DFT results

Task: estimate the optB88-vdW result for InSbSe₄ in C2/m.
Answer: volume 26.3 Å³/atom

Q: What does PET-MAD-S 1.6 (machine-learned potential) give for TiZn2Si in C2/m?
A: The volume is 14.1 Å³/atom.

Experimentally, TiN (Fm-3m) has a volume of 9.51 Å³/atom (diffraction).
Q: What does GFN1-xTB (tight binding) give for TiN in P6₃/mmc (relaxed from P63/mmc) (remark: doubtful: it relaxed to a cell whose proportions differ from the given one's by over 8%)?
A: The volume is 10.3 Å³/atom.

Q: What does DFT-PBEsol give for Al₃PtRu₂ in Cmmm?
A: The volume is 13.4 Å³/atom.

Task: estimate the DFT-r2SCAN result for Ba2ScSbO6 in Fm-3m.
Answer: volume 13.9 Å³/atom

Task: estimate the DFT-r2SCAN result for Cd2HgS3 in Cmc21.
Answer: volume 25.6 Å³/atom

Q: What does PET-OMat-S (machine-learned potential) give for D022-Al₃Mg in I4/mmm?
A: The volume is 17.8 Å³/atom.

Q: What does r2SCAN-L give for K2Ti2O5 in C2/m?
A: The volume is 15.6 Å³/atom.

In experiments on unstrained ZnTe (P63mc), the volume is 27.59 Å³/atom (diffraction).
Q: What does DFT (LDA) give for wurtzite ZnTe in P63mc (-1.2% biaxial strain in the (0001) plane)?
A: The volume is 26.2 Å³/atom.

Q: What does DFT-HSE06 give for PbCdGeO₄ in Pmc2₁?
A: The volume is 13.9 Å³/atom.

Q: What does SevenNet-0 (machine-learned potential) give for PtV₃N in Pm-3m?
A: The volume is 12.5 Å³/atom.

Q: What does BEEF-vdW give for AuTa in P4/nmm?
A: The volume is 18.2 Å³/atom.

Task: estimate the DFT-r2SCAN result for RuIr₂Ba in R3m.
Answer: volume 24.1 Å³/atom

Task: estimate the GFN1-xTB (tight binding) result for Al7P2As3Sb2 in R3m.
Answer: volume 22.4 Å³/atom

Q: What does PET-OMAD-S (machine-learned potential) give for In₂ScGaN₄ in I4/mmm (P = 8 GPa)?
A: The volume is 11.1 Å³/atom.

Q: What does PET-OMat-S (machine-learned potential) give for CaAuLi in Imm2 (at 1.5 GPa)?
A: The volume is 21.5 Å³/atom.

Q: What does mBEEF give for Pb₂PtCaO₆ in Cmmm?
A: The volume is 14.3 Å³/atom.

Q: What does r2SCAN+D3(BJ) give for Cs₂GeCl₅I in I4mm?
A: The volume is 32.0 Å³/atom.

Q: What does DFT-PBEsol give for TlCuMg₄ in I422?
A: The volume is 20.8 Å³/atom.

Task: estimate the DFT (LDA) result for ordered HgSe₀.₇₅Te₀.₂₅ in R3m.
Answer: volume 29.5 Å³/atom

Q: What does PET-MAD-S 1.6+D3(BJ) (machine-learned potential) give for Sr₃Ra₃S₅O in Cm?
A: The volume is 29.3 Å³/atom.

Task: estimate the DFT-r2SCAN result for ZrTa₂CN₂ in Pm.
Answer: volume 12.3 Å³/atom

Q: What does DFT-PBEsol give for SbOBr in P4/nmm?
A: The volume is 20.1 Å³/atom.

Experimentally, KAlO2 (Pbca) has a volume of 14.35 Å³/atom (300 K, diffraction).
Task: estimate the MACE-MPA-0 (machine-learned potential) result for KAlO2 in P63/mmc.
Answer: volume 11.5 Å³/atom

Task: estimate the EAM (force field) result for AlNi₅ in Cmmm.
Answer: volume 11.0 Å³/atom

Q: What does DFT-HSE06 give for InB₄Sb₅ in Imm2?
A: The volume is 20.5 Å³/atom.

Q: What does rVV10 give for Bi₂Na₂O₂SSe in P4mm?
A: The volume is 19.8 Å³/atom.

Task: estimate the BEEF-vdW result for Ba2SrCa3As6 in R32.
Answer: volume 31.5 Å³/atom

In the lab, AlAg (R-3m) shows a volume of 17.18 Å³/atom (diffraction).
Q: What does DFT-PBEsol give for AlAg in Pmmn?
A: The volume is 16.1 Å³/atom.

Q: What does rVV10 give for PbB₂SO₂F₂ in Cm?
A: The volume is 12.9 Å³/atom.

Q: What does HISS give for WIrO₄ in I4₁md?
A: The volume is 10.9 Å³/atom.

Q: What does DFT-PBEsol give for KNa2POS3 in Cm?
A: The volume is 21.7 Å³/atom.